First-principles data

Calculations on a (1 1 1)-oriented surface of L12 Fe3Ga (space group Pm-3m, no. 221) (6.2 Å thick layer) with r2SCAN+rVV10 yield a magnetic moment per atom of 1.92 μB per atom.
Calculations on Be6P2BiAs (space group Fmm2, no. 42) with PBE yield a polycrystalline transverse sound velocity of 3.441 km/s and an elastic-constant Debye temperature T_D of 458.8 K.
With MACE-MPA-0 (machine-learned potential), we obtain for the (010) surface of MgCdZn2O4 (space group Cm) (6.6 Å film) a specific surface energy of 0.85 J/m2.
Calculations on a neutral Se vacancy in HfSeTe (space group P3m1) (27-atom cell, from the pure elements) with PET-OMat-S (machine-learned potential) (remark: doubtful: it includes the strain energy of another functional's geometry) yield a formation enthalpy of 3.28 eV.
Calculations on Ga2AlAs2Sb (space group P3m1, no. 156) with PBE yield a volume of 25.8 Å³/atom.
Calculations on RhPt (space group P4/mmm, no. 123) with PBEsol yield a lattice parameter along the a axis of 2.723 Å, a cell parameter along the c axis of 3.842 Å, a mass density of 17.37 g cm⁻³, a mean NN distance of 2.720 Å and a shortest interatomic distance d_min of 2.720 Å.
With PBEsol, we obtain for O(i)^0 in ordered Al0.75Ga0.25N (space group Pm-3m, no. 221) (32-atom supercell) a calculated widest band gap in the vicinity of the Fermi level of 1.822 eV and a calculated E_gap (HOMO-LUMO) of 1.822 eV. In the lab, Al0.75Ga0.25N (alloy, P63mc) shows a band gap of 5.2 eV (film, doped, 295 K, photoluminescence).
Calculations on a (0 0 1)-oriented surface of bcc gold (11.6 Å thick layer) with r2SCAN yield a WF of 4.94 eV. In the lab, Au (fcc, Fm-3m) shows a work function of 5.47 eV (single crystal, (001) face).
Calculations on a freestanding sheet of hafnium ditelluride (space group P-3m1, no. 164) (2-layer) with PBE+D3(BJ) yield a N(E) within ~0.2 eV of E_F of 0.273 states/eV per atom.
With PBE0@PBE, we obtain for a (0 1 0)-oriented surface of ordered Ga0.75Al0.25As (space group Cm, no. 8) (9.9 Å thick layer) a calculated band-gap energy of 2.56 eV. Measurements on Ga0.75Al0.25As (alloy, F-43m) find a band gap of 1.81 eV (film, 300 K, direct, reflectivity).
Calculations on C(N) (site 2 of 6) in Ga4ScAlN6 (space group Cm, no. 8) (site fraction 1/18) with HSE06+D3(BJ)-ATM yield a calculated E_gap (HOMO-LUMO) of 2.083 eV, a net spin magnetic moment per cell of 1 Bohr magnetons and a largest atomic spin magnetic moment of 0.453 Bohr magnetons.
With WC, we obtain for tungsten (space group Im-3m, no. 229) a N(E) within ~0.2 eV of E_F of 0.470 states/eV per atom and an average Fermi velocity of 8.062 10⁵ m/s.
With PET-OMat-S (machine-learned potential), we obtain for FeCo2Ni2 (space group I4/mmm, no. 139) a volume of 11.0 Å³/atom.
With PBEsol, we obtain for a (10-10)-oriented surface of HfWN2 (space group P-3m1, no. 164) (10.1 Å thick layer) a specific surface energy of 0.53 J/m2.
With rev-vdW-DF2, we obtain for a freestanding sheet of 2H-WSSe (3-layer) a harmonic average of the effective mass of holes over crystal directions of 1.200 mₑ.
Calculations on a freestanding sheet of ordered InSe0.5S0.5 (space group P-3m1, no. 164) (3-layer) with LDA yield an energy of cleavage of 0.20 J/m2.